First-principles data

At the DFT (PBEsol) level, the AgSnBi(100) surface (I4mm) (8.4 Å thick) shows a work function of 4.19 eV.
At the r2SCAN meta-GGA level, the BaCu2GaS4(100) surface (I-42m) (9.5 Å thick) (remark: doubtful: the cell's symmetry or starting geometry may have kept it from a lower structure) shows a work function of 5.42 eV.
At the DFT (PBEsol) level, the V2Pt3(110) surface (I4/mmm) (3.8 Å thick) shows a work function of 4.97 eV.
At the MS-PBEl level, the Pt2Ga2Al(11-20) surface (P-3m1) (12.7 Å thick) shows a work function of 4.73 eV.
According to DFT (PBEsol), the Pd4Te(110) surface (P-421c) (3.8 Å thick) has a work function of 4.85 eV.
According to HSE06 hybrid DFT, the (11-20) surface of Y2C electride (R-3m) (8.9 Å film) has a work function of 2.75 eV. As measured, Y2C (R-3m) has a work function of 2.9 eV (polycrystal, photoelectron spectroscopy).
According to DFT (PBEsol), the Ag7Cu(100) surface (Cmmm) (7.8 Å thick) has a work function of 4.37 eV.
According to r2SCAN+SOC, the Ca4Pd2Au(0001) surface (R-3m) (8.1 Å thick) has a work function of 2.56 eV.
At the DFT (PBEsol) level, the Sc4NiCu2Ga(11-20) surface (R-3m) (4.5 Å thick) shows a work function of 3.52 eV.
According to DFT (PBEsol), the ZrPd2Au(100) surface (I4/mmm) (4.0 Å thick) has a work function of 4.62 eV.
At the r2SCAN meta-GGA level, the TiMnFeCo(110) surface (F-43m) (6.1 Å thick) (remark: doubtful) shows a work function of 4.58 eV.
At the HSE06 hybrid DFT level, a Si atom occupying a P lattice site in a sheet of GeP (germanium phosphide) (1 out of 24) (remark: doubtful: a missing or small moment may come from starting with too little spin, or none) shows a work function of 5.56 eV.